zinc-blende GaAs, [110] axis strained uniaxially by +1.2%
functional: GFN1-xTB (tight binding)
remark: without LO-TO splitting
highest optical phonon frequency at Γ: 213 cm⁻¹
measured: unstrained GaAs (F-43m): highest zone-centre phonon 269 cm⁻¹ (far-infrared ellipsometry)

ScInGaN3 (P3m1)
functional: DFT (PBEsol)
harmonic mean of the directional hole effective masses: 0.672 m0
modulus of rigidity (Hill average): 104.8 GPa
isotropic Young's modulus in the Voigt–Reuss–Hill (VRH) scheme: 268.3 GPa
second-order elastic constant C11: 374.3 GPa
second-order elastic constant C12: 140.5 GPa